- monoclinic Cd2Zn2SeS3 [C2, monoclinic]: DFT-r2SCAN (remark: without LO-TO splitting) highest-frequency Γ mode without LO–TO splitting 308 cm-1
- CdI2-type ZrTe2, uniaxial strain ε = +1.5% along [1-100]: r2SCAN+D3(BJ) (remark: without LO-TO splitting) highest-frequency Γ mode without LO–TO splitting 215 cm-1
- In4As3Sb [R3m]: PET-OMat-S (machine-learned potential) (remark: without LO-TO splitting) highest-frequency Γ mode without LO–TO splitting 202 cm-1
- orthorhombic YGaTe3 [Cmc21, orthorhombic]: HSE06+D3(BJ) (remark: without LO-TO splitting) highest-frequency Γ mode without LO–TO splitting 235 cm-1
- tetragonal Hf2TiRh [P4/mmm, tetragonal]: DFT-PBEsol (remark: without LO-TO splitting) highest-frequency Γ mode without LO–TO splitting 237 cm-1
- rhombohedral Li2AgBiCl6 [R3, rhombohedral]: PET-MAD-S 1.6+D3(BJ) (machine-learned potential) (remark: without LO-TO splitting) highest-frequency Γ mode without LO–TO splitting 280 cm-1
- tetragonal CsAcF4 [P4/mmm, tetragonal], uniaxial strain ε = +3% along [001]: DFT-PBEsol (remark: without LO-TO splitting) highest-frequency Γ mode without LO–TO splitting 341 cm-1
- trigonal K2AgIrCl6 [P-3m1, trigonal], +1% strain along [1-100], no Poisson relaxation: SOGGA11 (remark: without LO-TO splitting) highest-frequency Γ mode without LO–TO splitting 308 cm-1
- AuSeH [P-1]: rev-vdW-DF2 (remark: without LO-TO splitting) highest-frequency Γ mode without LO–TO splitting 4177 cm-1
- orthorhombic ZrMoS4 [Pmmn, orthorhombic]: GFN1-xTB (tight binding) (remark: doubtful: it relaxed to a cell whose proportions differ from the given one's by over 8%; without LO-TO splitting) highest-frequency Γ mode without LO–TO splitting 339 cm-1
- triclinic MnWO4 [P-1, triclinic]: DFT-r2SCAN (remark: not the ground state; without LO-TO splitting) highest-frequency Γ mode without LO–TO splitting 848 cm-1; vs expt.: MnWO4 (P2/c): highest zone-centre phonon = 885 cm⁻¹ (Raman scattering)
- hexagonal IrB [P63/mmc, hexagonal]: DFT-PBEsol (remark: without LO-TO splitting) highest-frequency Γ mode without LO–TO splitting 665 cm-1
- tetragonal Rb2CrBr4 [I4/mmm, tetragonal]: DFT-PBEsol (remark: without LO-TO splitting) highest-frequency Γ mode without LO–TO splitting 221 cm-1
- monoclinic Ga2Al2P3Sb [C2, monoclinic], at 1.5 GPa: DFT-r2SCAN (remark: without LO-TO splitting) highest-frequency Γ mode without LO–TO splitting 446 cm-1
- trigonal Al6N2P3As [P3m1, trigonal]: PET-MAD-S 1.6 (machine-learned potential) (remark: without LO-TO splitting) highest-frequency Γ mode without LO–TO splitting 746 cm-1
- TiNbV2N4 [P3m1]: PET-OMat-S (machine-learned potential) (remark: without LO-TO splitting) highest-frequency Γ mode without LO–TO splitting 695 cm-1